Th2(CN2)N2 [Fmmm] / HSE06 / calculated Eg 3.11 eV
GaK3O3 [C2/m] / r2SCAN+rVV10 / calculated minimum direct band gap 3.32 eV
rock-salt magnesium sulfide / HSE06 / calculated Eg 3.81 eV
Al4InAgSe8 [C2] / HSEsol / cell volume per atom 24.9 Å3/atom
CdFe2AsN [Cmcm] / a learned potential, on a structure that the potential relaxed and DFT didn't / volume of the MLFF-optimized structure without DFT optimization 13.47 Å3/atom / MLFF formation energy E_form of the MLFF-optimised structure without DFT re-optimisation 0.146 eV/atom / ML-potential decomposition energy (negative if stable, structure relaxed by the potential and not by DFT) 248 meV per atom
Zr2ThO6 [C2/c] / HSE06 / calculated Eg 5.84 eV
SnLi8Si [C2/m] / r2SCAN / ΔHf -0.30 eV/atom
Rb2SF6 [C2/m] / HSE06 / calculated minimum direct band gap 6.30 eV
Co4Sb2O7 [P3m1], element: Co / PBEsol+U+V / average linear-response Hubbard U 7.60 eV / linear-response inter-site V averaged over the ligands 1.15 eV / d character of the VBM (PBEsol+U+V) 6 %
NaPt2PbSb [P4/nmm] / r2SCAN / ΔHf -0.37 eV/atom
LiYS2 [Pnma] / r2SCAN / cell volume per atom 20.5 Å3/atom
RuYSi [P4/nmm] / r2SCAN / ΔHf -0.89 eV/atom
Bi3NiSm5 [P63/mcm] / PBEsol / ΔHf -0.77 eV/atom
Sb6O13 [Cm] / r2SCAN / density 5.64 g/cm³ / E_hull (compound itself excluded from the hull) 47 meV per atom / E_coh per atom 4.17 eV/atom
YRh4Si4 [I4/mmm] / r2SCAN / ΔHf -0.95 eV/atom
CuAu-I AlGaAs2 / r2SCAN / cell volume per atom 22.8 Å3/atom
CoNa3O4 [P-1] / r2SCAN / density 3.04 g/cm³ / E_hull (compound itself excluded from the hull) 57 meV per atom / E_coh per atom 3.77 eV/atom
Al2RhFe2 [I4/mmm] / r2SCAN (remark: the magnetic order is undecided) / magnetization M 0.93 μB per atom
Co2YB6 [Cmmm] / PBE / density 5.47 g/cm³ / E_coh per atom 6.06 eV/atom / density of states at the Fermi level 0.49 per eV per atom
C2N2S [Cm] / r2SCAN+D4 / ΔHf 0.65 eV/atom
cubic perovskite potassium nickel trifluoride, start: HSE06 / DFT (HSE06) / Eg (HSE06 starting point for G₀W₀) 6.22 eV
CrTl3KF5 [R32] / r2SCAN+U / ΔHf -1.90 eV/atom
RbKSn2 [C2/c] / r2SCAN / density 3.56 g/cm³ / E_hull (compound itself excluded from the hull) 10 meV per atom / E_coh per atom 2.39 eV/atom
half-Heusler yttrium platinum antimonide / HSE06 / calculated Eg 0.79 eV; vs experiment: band gap = 0.16 eV (high-temperature resistivity)
GaCd3Sb3 [P21/c] / r2SCAN+rVV10 / density 6.31 g/cm³ / E_hull (compound itself excluded from the hull) 45 meV per atom / E_coh per atom 2.26 eV/atom
W3Nb2Si3 [I4/m] / PBE / density 11.27 g/cm³ / E_hull (compound itself excluded from the hull) -8 meV per atom / E_coh per atom 7.00 eV/atom / density of states at the Fermi level 0.55 per eV per atom
ZrPH [P-6m2] / HSE06 / calculated Eg 0.11 eV
potassium triiodide [Amm2] / HSE06 / calculated Eg 1.40 eV
Re2PrB6 [Immm] / PBE / compression modulus 256 GPa
CrAsO4 [P21/c] / r2SCAN / magnetization M 0.00 μB per atom
Hg3Tl2S4 [P3m1] / r2SCAN+rVV10 / ΔHf -0.24 eV/atom
Cs2NiFeO4 [I-4] / r2SCAN+U / E_hull (compound itself excluded from the hull) 32 meV per atom